Calculations on cubic Ag3O3Sb [#217] with SevenNet-l3i5 (machine-learned potential) yield a lowest optical phonon at the zone centre (negative if imaginary) of -151.5 cm⁻¹. Calculations on an isolated sheet of CdO2Pb (strained -1% along both in-plane axes) with MS2 yield a mean electron effective mass of 0.73 m_e. Calculations on C15 Mn2Zr with PW91 yield a density of states within about 0.2 eV of the Fermi level of 1.070 states/eV per atom, a spin polarisation near the Fermi level of 35.09 % and a largest spin moment on one atom of 0.796 μB. With GGA-PBEsol, we obtain for monoclinic Cu2N2Sr [#10] (-0.75% (010) biaxial strain) a longest distance from N to its first shell of neighbours of 2.025 Å and a strain normal to the (010) plane of 0.428 %. With PET-OMat-S (machine-learned potential), we obtain for monoclinic Al8As7Sb [#6] (-1% (001) biaxial strain) a volume of 24.0 Å³/atom. With DFT-LDA, we obtain for trigonal C2PdRb2 [#164] a volume of 24.4 Å³/atom. As measured, C2PdRb2 (P-3m1) has a volume of 26.30 Å³/atom (diffraction). With r2SCAN meta-GGA, we obtain for Cu3Au-type Pt3Sn (-2.25% (110) biaxial strain) a density of states within about 0.2 eV of the Fermi level of 0.283 states/eV per atom, a mean Fermi velocity of 3.308 10⁵ m/s, an energy relative to the unstrained cell of 14.27 meV/atom and a mean in-plane stress, positive in tension of -6.038 GPa. With GGA-PBEsol, we obtain for an isolated sheet of Ga2In4SSe5 a mean electron effective mass of 0.18 m_e. Calculations on CdFe4P4S [I4/mmm] with GGA-PBEsol yield a net magnetic moment of 0.33 μB/atom. Calculations on rhombohedral Al3N7Sc3Y [#160] with SCAN yield a hole mass (harmonic mean over directions) of 0.468 m_e. Calculations on Sn2SSe3 [P-3m1] (on the lattice of Mo2SSe3) with r2SCAN+D3(BJ) yield a calculated band gap of 0.00 eV. Calculations on SiSn [Fmmm] with AM05 yield a volume of 28.8 Å³/atom. With GGA-PBEsol, we obtain for Zr2CrB2 [P4/mbm] (+3% biaxial strain in the (001) plane, other dimensions held) (remark: not the ground state) a density of states within about 0.2 eV of the Fermi level of 0.743 states/eV per atom, a spin polarisation near the Fermi level of -48.97 % and a largest spin moment on one atom of 1.187 μB. With PBE+D4, we obtain for hexagonal Ga2SSe [#187] a calculated band gap of 1.04 eV. Calculations on orthorhombic CdPtSc2Zn2 [#38] (shear strain of +1.2% between the [100] and [010] directions) with PET-OMAD-S (machine-learned potential) yield an energy relative to the unstrained cell of 0.369 meV/atom and a shear stress of 0.574 GPa. With GGA-PBE, we obtain for tetragonal palladium [#139] (remark: doubtful: it includes the strain energy of another functional's geometry) an energy relative to the fcc structure of 37.17 meV/atom. With rev-vdW-DF2, we obtain for orthorhombic germanium(II) sulfide (-2% [001] uniaxial strain) a longest distance from Ge to its first shell of neighbours of 2.475 Å and a mean transverse strain of 0.536 %. With DFT-LDA, we obtain for monoclinic In4S2SeTe [#6] a volume of 25.3 Å³/atom. Calculations on monoclinic CdMg2O6Zn3 [#8] with revPBE yield a volume of 13.4 Å³/atom. With GGA-PBE, we obtain for WTaO4 [Pmn21] (at 12 GPa) a volume of 10.7 Å³/atom. Calculations on beta-trilithium vanadate (under an applied pressure of 3 GPa) with GGA-PBEsol (remark: doubtful) yield a mean electron effective mass of 7.31 m_e. With GGA-PBE, we obtain for tetragonal O6PtSr2Te [#87] (under an applied pressure of 2 GPa) (remark: doubtful: the gap is so narrow that the bands may be crossed or inverted) a calculated band gap of 0.11 eV. Calculations on M'-type lutetium orthotantalate with GGA-PBEsol yield a calculated smallest direct gap of 4.317 eV. Calculations on cubic Fe4MgNiO8 [#216] with rigid-ion Morse (force field) yield a volume of 10.3 Å³/atom. Calculations on tetragonal Cl5Li2Lu [#87] (at the lattice parameters of Li2BiCl5) with HSE06@PBE yield a calculated band gap of 6.53 eV. Calculations on Zn4SeTe3 [P3m1] with GGA-PBEsol yield a volume of 26.6 Å³/atom. Calculations on B2 FeV with GGA-PBEsol yield a bulk modulus of 236 GPa. Experimentally, FeV (Pm-3m) has a bulk modulus of 176 GPa (ultrasonic pulse-echo). With GGA-PBE, we obtain for a sheet of AlN an electron affinity of 1.93 eV. Calculations on an isolated sheet of copper tungsten sulfide (in-plane uniaxial ε = +4%, ⊥ shortest lattice translation, other dimensions kept constant) with GGA-PBEsol yield a hole mass (harmonic mean over directions) of 0.573 m_e, an energy relative to the unstrained cell of 10.91 meV/atom and a uniaxial stress, positive in tension of 2.099 N/m. With PET-MAD-S 1.6 (machine-learned potential), we obtain for rhombohedral MgSe2Sr [#166] a volume of 25.3 Å³/atom. Calculations on rhombohedral AsGaIn2Li4 [#166] with GGA-PBEsol yield a volume of 17.2 Å³/atom. Calculations on hcp nickel (ISPIN = 1) with GGA-PBEsol yield a lattice constant a of 2.438 Å, a lattice constant c of 4.024 Å, a density of 9.415 g/cm³ and a mean distance to the nearest neighbour of 2.438 Å. As measured, Ni (cubic, Fm-3m) has a density of 8.9 g/cm³ (293 K). As measured, Ni (α, hcp, P63/mmc) has a = 2.495, c = 4.088 Å (298 K).